First-principles data

## NbYO4 [#115], P = 12 GPa
GGA-PBEsol results
unit-cell parameter a: 3.503 angstrom
cell length c: 5.201 angstrom
mass density: 6.398 g/cc
⟨dNN⟩: 2.081 angstrom
shortest center-to-vertex distance in the O coordination polyhedron: 2.012 angstrom
distance from O to its farthest first-shell neighbor: 2.503 angstrom
experiment: NbYO4 (β-fergusonite, C2/c) at ambient pressure: density = 5.57 g/cm³ (calculated from cell)

## antiperovskite SnCo3C, under biaxial strain of +2.4% in the (001) plane
GGA-PBE results
volume: 11.7 Å3/atom

## zinc-blende BiGa
WC results
DOS within ~0.2 eV of EF: 0.131 states/eV per atom

## ZrSiC2 [P63mc]
HSE results
theoretical band gap: 1.53 eV

## ReWNbS6, isolated sheet, +3.6% in-plane biaxial strain
GLLB-SC results
CBM effective mass: 1.15 m0

## VNb2N3 [#12], (001) in-plane biaxial strain of +3%, no out-of-plane cell relaxation
GGA-PBEsol results
theoretical band gap: 0.00 eV

## CrNaSe2 [#166], under +1.5% shear between [0001] and [1-100]
GGA-PBEsol results
remark: without LO-TO splitting
highest Γ-point phonon frequency: 265 cm⁻¹

## Co2MoB4 [#71], uniaxial strain ε = -2% along [001]
GGA-PBE results
distance from B to its farthest first-shell neighbor: 2.049 angstrom
mean lateral strain ε_lat: 0.509 %

## cubic ZrN
GGA-PBEsol results
Debye temperature from elastic wave velocities: 681.0 K
elastic stiffness coefficient c11: 477.6 GPa
elastic stiffness coefficient c12: 213.5 GPa
elastic stiffness coefficient c13: 113.2 GPa
elastic stiffness coefficient c33: 590.9 GPa
elastic stiffness coefficient c44: 122.5 GPa
experiment: Debye temperature = 515 K (B1, calorimetric, computed per mole of metal atoms only, low-temperature specific heat), C11 = 471 GPa (295 K, neutron scattering), C12 = 88 GPa (295 K, neutron scattering), C44 = 138 GPa (295 K, neutron scattering)

## NiTiSi2 [#123]
SevenNet-l3i5 (machine-learned potential) results
bulk modulus K: 128 GPa

## Mg2SiSe6S, isolated sheet, +0.75% in-plane biaxial strain
GGA-PBE results
remark: doubtful: the cells may differ in a second way, such as a distortion that only some of them made, so their differences needn't come from the stated change
EA: 5.18 eV

## Ni3Co3FeMn [#166], under biaxial strain of -1.5% in the (0001) plane
MACE-MPA-0 (machine-learned potential) results
energy relative to the unstrained structure: 6.625 meV/atom
average in-plane normal stress (+ tensile, − compressive): -6.518 GPa

## Be4I5Br3 [#1], under biaxial strain of -0.5% in the (001) plane
GLLB-SC results
theoretical band gap: 6.79 eV

## rock-salt NaF
r²SCAN results
volume: 12.0 Å3/atom
experiment: volume = 12.49 Å³/atom (341 K, diffraction)

## Na2ClI [#166]
GGA-PBEsol results
volume: 27.9 Å3/atom

## Ga5P4As [I-4m2]
PET-OMAD-S (machine-learned potential) results
G_Hill: 43.60 GPa
VRH Young's modulus: 109.6 GPa
elastic stiffness coefficient c11: 141.6 GPa
elastic stiffness coefficient c12: 28.16 GPa
elastic stiffness coefficient c13: 55.44 GPa
elastic stiffness coefficient c33: 114.4 GPa